Y5Co5Ga (space group Cmcm)
functional: r2SCAN
mean atomic volume: 19.8 Å3/atom
lab value: volume 19.80 Å³/atom (diffraction)

Na3InO3 (space group P-1)
functional: r2SCAN
mean atomic volume: 15.2 Å3/atom

PbSb2Te4 (space group R-3m)
functional: r2SCAN+rVV10
mean atomic volume: 33.4 Å3/atom

Ba3Ta2O7 (space group I4/mmm)
functional: HSE06
mean atomic volume: 14.9 Å3/atom

CaZrTi2O7 (space group P-1)
functional: r2SCAN
mean atomic volume: 11.5 Å3/atom

CrRhAs (space group P-62m)
functional: r2SCAN
mean atomic volume: 14.9 Å3/atom
lab value: volume 14.58 Å³/atom (diffraction)

Ni (space group Fm-3m)
functional: r2SCAN
mean atomic volume: 10.5 Å3/atom
lab value: volume 10.94 Å³/atom (293 K, diffraction)

boron nitride (space group P-6m2)
functional: r2SCAN+rVV10
mean atomic volume: 8.8 Å3/atom
lab value: BN (F-43m): volume 5.91 Å³/atom (diffraction)